First-principles data

- PdCu5 in Cmmm: DFT (r2SCAN) volume 12.1 Å³ per atom
- ScMgAu2Si2 in P-6m2: DFT (r2SCAN) volume 17.5 Å³ per atom
- LaPdIn in P-62m: DFT (r2SCAN) volume 24.2 Å³ per atom
- Ag16Be7NiGe8S32 in C2: DFT (r2SCAN) volume 19.9 Å³ per atom
- Ag2Ti4O9 in C2/m: DFT (r2SCAN) volume 12.4 Å³ per atom
- AgCdGaTe3 in Cm: r2SCANh volume 32.1 Å³ per atom
- NaCl-type yttrium monoselenide: DFT (r2SCAN) volume 23.9 Å³ per atom [expt.: volume = 23.76 Å³/atom (diffraction)]
- MgZn2S3 in Cmc2_1: hybrid DFT (HSE06) volume 20.9 Å³ per atom
- Nb3C2 in Fddd: DFT (r2SCAN) volume 13.1 Å³ per atom
- Ag3AsSe3 in R3c: r2SCAN+rVV10 volume 22.9 Å³ per atom [expt.: volume = 23.06 Å³/atom (diffraction)]
- Cu48GaSn15 in Fmm2: DFT (r2SCAN) volume 13.9 Å³ per atom
- AuPN2 in I-42d: DFT (r2SCAN) volume 11.2 Å³ per atom
- Zr63Ga in Im-3m, no spin: DFT (r2SCAN) volume 23.0 Å³ per atom
- SrSm2S2F4 in I4/mmm: r2SCAN+rVV10 volume 16.6 Å³ per atom
- Sm2HgO4 in C2/m: DFT (r2SCAN) volume 16.0 Å³ per atom
- Zr5Si4 in P4_12_12: DFT (r2SCAN) volume 18.5 Å³ per atom
- Ti6GaC in R-3: DFT (r2SCAN) volume 15.5 Å³ per atom
- SrBi2Ta2O9 (strontium bismuth tantalum oxide) in I4/mmm: DFT (r2SCAN) volume 13.4 Å³ per atom [expt.: volume = 13.85 Å³/atom (diffraction)]
- NbIBr3 in Immm: r2SCAN+rVV10 volume 31.0 Å³ per atom
- ZnV2O4 in Fd-3m: DFT (r2SCAN) volume 10.4 Å³ per atom [expt.: volume = 10.62 Å³/atom (diffraction)]
- Pd6Ag3Ge in C2/m: DFT (r2SCAN) volume 15.7 Å³ per atom
- HgIn2Te in R-3m: r2SCAN+rVV10 volume 28.3 Å³ per atom
- layered perovskite Rb2MgF4, treated as non-magnetic: r2SCAN+U+rVV10 volume 15.9 Å³ per atom
- CaH (calcium monohydride) in P4/nmm: r2SCAN+rVV10 volume 20.8 Å³ per atom